Compound & Symmetry & System & Theory & Theoretical electronic band gap [eV] & measured \\
\hline
TaIrPtNi & Pmmm & - & HSE06 & 0.00 & - \\
Ag$_{2}$Y$_{2}$Se$_{3}$S & Cm & at a pressure of 6 GPa & r2SCAN & 1.81 & - \\
TiNbRu2 & C2/m & - & HSE06 & 0.00 & - \\
ZrSn3S6Te2 & P3m1 & - & LDA & 0.00 & - \\
Bi$_{2}$ScNaO$_{6}$ & R3 & -1.5% (0001) biaxial strain & HSE06 & 1.88 & - \\
Ga$_{6}$TiMg & P4/mmm & - & N12 & 0.00 & - \\
GaAlAgKS$_{4}$ & I-4 & - & PBEsol & 1.26 & - \\
Al$_{3}$GaZn$_{2}$O$_{8}$ & R-3m & -1.2% (0001) biaxial strain & B3PW91 & 5.89 & - \\
ZnHgCd$_{2}$Se$_{4}$ & P-4m2 & - & AM05 & 0.18 & - \\
tetragonal BaSrCa2P2O & I4mm & - & HSE06 & 1.49 & - \\
SnInAu$_{2}$ & I-4m2 & with the lattice vectors of Au$_{2}$PdSn & TM & 0.00 & - \\
SrPdTe & F-43m & - & QSGW & 1.14 & - \\
VCu3 & I4/mmm & - & optB86b-vdW & 0.00 & - \\
GaCuMg$_{2}$Se$_{4}$ & I-42m & +1.6% uniaxial strain parallel to [110] & HISS+SOC & 2.58 & - \\
AgYSrS$_{2}$Se & Cmcm & - & r2SCAN+rVV10+SOC & 1.86 & - \\
C15 Ni$_{2}$Zr & - & - & PBEsol & 0.00 & - \\
YZn$_{2}$ & Fd-3m & - & HISS+SOC & 0.00 & - \\
monoclinic Ba2Sr2AsSbCl2 & P2/m & - & HSE06 & 1.55 & - \\
NbAlBa$_{2}$O$_{6}$ & Fm-3m & uniaxial ε_[111] = +3%, ε$_{⊥}$ = 0 & M06-SX & 4.93 & - \\
η-Sn$_{4}$Au & Ccce & +1.5% uniaxial strain parallel to [100] & PBEsol & 0.00 & - \\
AlKS$_{3}$ & Cmc2$_{1}$ & - & HSE06 & 1.10 & - \\
Sb$_{2}$Se$_{2}$ICl & C2/m & - & HSE06+D3(BJ) & 0.90 & - \\
BaAu2BAs & I4mm & on the lattice of BaIr2BAs & PBEsol & 0.00 & - \\
α-Zr$_{2}$N$_{2}$S & - & - & revM06 & 3.09 & Zr2N2S (P63/mmc): optical gap 2.9 eV (film, nanostructure, 99 nm, ellipsometry) \\